First-principles data

Compound & Symmetry & System & Method & Remark & Result & measured \\
\hline
Ga4Al2P5As & Pmm2 & neutral Ga on the P site (site 2 of 5), 48-atom cell, from the pure elements & DFT-PBEsol & - & formation energy 2.56 eV & - \\
Hf2Ta3NbC6 & P2/m & - & DFT-PBEsol & - & density of states within about 0.4 eV of the Fermi level 0.295 states/eV per atom & - \\
Pb4SnS2Te3 & R-3m & - & MACE-MPA-0 (machine-learned potential) & - & formation energy -0.42 eV/atom & - \\
InAl6 (100) & C2/m & 4.7 Å film & DFT-PBEsol & - & work function 4.13 eV & - \\
HfNI & R-3m & ultrathin sheet, 1 layer & DFT (LDA) & - & calculated smallest direct gap 2.083 eV & - \\
LaIrGe3 & I4mm & - & DFT-PBEsol & - & volume 19.6 Å³/atom & - \\
CsKHI & P4mm & Se substitutional on I, 1 in 8 & DFT (LDA) & - & net spin moment of the cell 1 μB; largest spin moment on one atom 0.109 μB & - \\
BiSbS3 & Cm & ultrathin sheet, 1 layer & PBE+D3(BJ) & - & electron affinity 4.96 eV & - \\
Y2O3 (0001) & R-3c & 10.1 Å film & DFT-PBEsol & - & calculated band gap 3.00 eV & bulk Y2O3 (bixbyite, Ia-3): band gap 5.5 eV \\
wurtzite MgTe & P63mc & (10-10) surface, 12.0 Å film & DFT (LDA) & - & electron affinity 3.87 eV & - \\
ordered WS0.75Se1.25 & P3m1 & neutral Se on the W site (site 3 of 4), 36-atom cell & DFT-PBE & - & net spin moment of the cell 0.000 μB; largest spin moment on one atom 0.000 μB & - \\
rhombohedral Bi & R-3m & (11-20) surface, 11.5 Å film & DFT-PBE & - & surface energy 0.35 J/m2 & Bi (phase not stated): mean surface energy 0.55 J/m² (523 K) \\
rock salt TiC (001) & - & 13.0 Å film & DFT-PBE & - & work function 4.52 eV & work function 3.8 eV ((001) face, experiment quoted from Oshima et al.) \\
ZrPtS2Se2 & Pm & ultrathin sheet, 1 layer & PBE0@PBE & doubtful & electron affinity 4.30 eV & - \\
body-centered cubic W & - & - & DFT-PBEsol & - & density of states within about 0.4 eV of the Fermi level 0.483 states/eV per atom; Drude plasma energy (mean over directions) 7.763 eV; resistivity times mean free path, ρλ (mean over directions) 7.923 10⁻¹⁶ Ω m² & plasma energy 6.2 eV (295 K, Drude fit); W (Im-3m): product of resistivity and mean free path 10.1 10⁻¹⁶ Ω m² (film, by Fuchs' model, Fuchs-Sondheimer fit of resistivity against thickness) \\
InScNBi & P3m1 & - & DFT-PBE & - & lattice constant a 3.588 Å; lattice constant c 8.171 Å; density 6.978 g/cm³; mean distance to the nearest neighbour 2.302 Å; shortest distance between two atoms 2.006 Å & - \\